Calculations on the (110) facet of ordered PbZr₀.₅Ti₀.₅O₃ in P4mm with r2SCAN yield an electron affinity at the semilocal level of 2.97 eV and a semilocal ionisation potential IP = E_vac − E_V of 5.78 eV. With r2SCAN, we obtain for CaGe₂O₅ in C2/c a magnetization M of 0.0 μB per atom. With r2SCAN+rVV10, we obtain for AgZn2AlTe4 in I-42m a bulk elastic modulus of 51 GPa. Calculations on HgAs₂O₆ in P3̄1m with HSE06 yield a calculated energy gap of 2.6 eV. Calculations on GaReO₅ in P2₁2₁2₁ with r2SCAN yield a theoretical density of 5.08 g/cm3, an energy above the lowest-energy combination of other phases of 56 meV per atom and an energy of cohesion of 5.28 eV atom⁻¹. With r2SCAN, we obtain for LuZn₈Co₁₅S₃₂ in R3m a shear modulus of elasticity of 54 GPa and a Young modulus of 139 GPa. Calculations on Mg₂CdAs₂ in P3̄m1 with r2SCAN yield a V/N of 22 A^3/atom. Calculations on Pr₂O₃ in Ia3̄ with HSE06 (remark: 4f levels left out) yield a calculated energy gap of 5.0 eV. In the lab, Pr2O3 (P-3m1) shows a band gap of 3.5 eV (optical spectra). With r2SCAN+rVV10, we obtain for Cd₂Zn₃I₈ in P2₁/m a shear modulus of elasticity of 8 GPa and a Young modulus of 20 GPa. Calculations on Ta2Mn2SiP in Pmc21 with r2SCAN+rVV10 yield a theoretical density of 10.91 g/cm3, an energy above the lowest-energy combination of other phases of -12 meV per atom, an energy of cohesion of 6.05 eV atom⁻¹ and a N(E_F) of 0.36 per eV per atom. Calculations on full-Heusler Ni₂ZrSn with r2SCAN yield an average energy of a set of vacancies of 0.37 eV. Calculations on the (001) facet of BiCuF₈ in P2₁/c with HSE06, as a correction to r2SCAN+rVV10 yield a HSE06 depth of the valence band maximum below the vacuum level of 12.26 eV and a HSE06 electron affinity of the most stable surface of 8.72 eV. Calculations on BiAl(BO3)2 in C2 with a fit to the RPA's screening (on r2SCAN's bands) yield a screening wave vector of 1.36 Å⁻¹. Calculations on Li₆AlTa₂₄Se₄₉ in C2/m with r2SCAN+D4 yield a theoretical density of 7.82 g/cm3, an energy above the lowest-energy combination of other phases of 55 meV per atom and a N(E_F) of 0.30 per eV per atom. Calculations on WMoO6 in R3m with HSE06 yield a ΔH_f of -2.0 eV atom⁻¹. With r2SCAN, we obtain for Gd₁₂Al₁₂O₃₅ in P1 a ΔH_f of -3.5 eV atom⁻¹. With r2SCAN, we obtain for Y₃SbS₆ in R3̄ an ε_∞ (r2SCAN) of 7.01. With r2SCAN, we obtain for GdTaO₄ in P2₁/c a theoretical density of 8.75 g/cm3, an energy above the lowest-energy combination of other phases of 17 meV per atom and an energy of cohesion of 7.36 eV atom⁻¹. Calculations on the (201) facet of Ni₃B in Pnma (spin-restricted) with r2SCAN yield a surface energy σ of 2.6 J/m². With a learned potential, on slabs that it relaxed and DFT didn't, we obtain for KCuTe in P2₁3 a weighted surface energy ⟨γ⟩ from the Wulff construction (slabs optimised with an ML potential, not with DFT) of 0.31 J/m², a fractional contribution of the dominant facet family to the Wulff surface area, using MLFF-relaxed rather than DFT-relaxed slabs of 31 %, a Wulff shape flatness (MLIP-relaxed slabs, no DFT relaxation) of 1, an equilibrium morphology elongation (slabs optimised with an ML potential, not with DFT) of 1 and a Wulff shape sphericity (MLIP-relaxed slabs, no DFT relaxation) of 0.96. With r2SCAN+rVV10, we obtain for GaSn₃ in I4̄2d a magnetization M of 0.0 μB per atom. Calculations on the (001) facet of LaMn₂AuTe₂O₁₂ in P1̄ with r2SCAN+U yield a H₂O adsorption energy at a metal or metalloid cation site of -0.88 eV and a NH₃ adsorption energy at a metal or metalloid cation site of -2.05 eV. Calculations on KGaS2 in I-42d with r2SCAN+rVV10 yield a magnetization M of 0.0 μB per atom. Calculations on Ga₂HfSe₂S₂ in R3m with r2SCAN yield a magnetization M of 0.0 μB per atom.